| Compound | Symmetry | Case | Functional | Remark | Calculated band-gap energy [eV] | observed |
|---|---|---|---|---|---|---|
| In4Al2P5Sb | Pm | -4.5% uniaxial strain along [001] | HSE06@PBE | - | 1.14 | - |
| WMoS4 | Pm | +0.5% biaxial strain in the (001) plane | DFT (LDA) | - | 0.79 | unstrained WMoS4 (alloy, P63/mmc): band gap = 1.4 eV (photoluminescence at ambient conditions) |
| cubic perovskite lanthanum chromite | - | - | DFT-r2SCAN | not the ground state | 1.26 | LaCrO3 (Pnma): band gap = 3.21 eV (powder) |
| KTiAsCl2 | P-6m2 | - | DFT (LDA) | doubtful: the gap is so narrow that the bands may be crossed or inverted | 0.06 | - |
| MgZnSi2N4 | P21 | -3% uniaxial strain along [001] | DFT (LDA) | - | 3.72 | - |
| Tl2BiSbSe4 | C2/m | -2% biaxial strain in the (010) plane | DFT-r2SCAN | - | 0.00 | - |
| YScInN3 | C2/m | C2/m order with 71% unlike pairs | DFT-PBEsol | - | 1.06 | - |
| TaNbN2 | P-6m2 | -3.6% biaxial strain in the (0001) plane | DFT (LDA) | - | 0.00 | - |
| In5GaP6 | P31m | - | DFT-r2SCAN | - | 1.03 | - |
| WMoO6 | P21 | -2.25% uniaxial strain along [010] | PW91 | - | 1.23 | - |
| InGaTe3 | C2/m | - | WC | - | 0.00 | - |
| InSi2VO8 | I-4m2 | - | LDA+U | - | 1.17 | - |
| BaNiS2 | P4/nmm | -1% uniaxial strain along [001] | DFT-PBEsol | - | 0.00 | - |
| hexagonal barium zirconium selenide | - | - | DFT-HSE06 | doubtful: the step to a band edge, which was taken from another method's bands, may not hold here | 0.00 | - |
| SnSi2O6 | C2 | - | GW (G0W0 from PBE) | - | 5.94 | - |
| Ga2AlAs3 | Imm2 | +1.6% uniaxial strain along [010] | GW (G0W0 from PBE) | - | 1.33 | - |
| Co3Ge2Se2 | R-3m | - | DFT-PBEsol | - | 0.00 | - |
| Ag2Ge2O3 | R-3m | - | HSE06@PBE | - | 2.04 | - |
| Li2CuN | P3m1 | uniaxially strained by +4.5% along [11-20] | DFT-PBE | - | 0.00 | - |
| pyrite-type HAlO2 | - | - | DFT-HSE06 | - | 7.31 | - |
| InAsO4 (indium arsenate) | P3_121 | - | HSE03 | - | 3.95 | - |
| HfZr2TiO8 | Pm | +2.4% shear strain between [010] and [100] | DFT-HSE06 | - | 3.88 | - |
| CdZnSSe | P3m1 | +1% biaxial strain parallel to (0001) | DFT (LDA) | - | 1.11 | Cd0.5Zn0.5S0.5Se0.5 (wurtzite, P63mc): band gap = 2.43 eV (film, 300 K, optical transmission) |
| ScAg2 | P6/mmm | at p = 3 GPa | DFT-r2SCAN | - | 0.00 | - |
| HfPbGeSiO8 | P2 | - | HSEsol | - | 3.13 | - |
| HfSnSi2O8 | I-4m2 | - | HSE06@PBE | - | 4.76 | - |
| Y2GeSiO7 | Cm | uniaxially strained by +1% along [001] | HSE06@PBE | - | 6.35 | - |
| W2S3Se | Pmm2 | uniaxially strained by +2% along [001] | PBE+D3(BJ) | - | 0.84 | - |
| Hg3Zn5S8 | P3m1 | +2% biaxial strain parallel to (0001) | GLLB-SC | - | 1.38 | - |
| ZrP2S6 | Fdd2 | +2.4% biaxial strain parallel to (100), zero out-of-plane strain | HSE06@PBE | - | 3.12 | - |
| LaSi2TaO8 | I-4m2 | at 5 GPa | HSE03 | - | 4.47 | - |
| PtPdGeSi | Pm | uniaxially strained by +0.8% along [100] | DFT-PBEsol | - | 0.00 | - |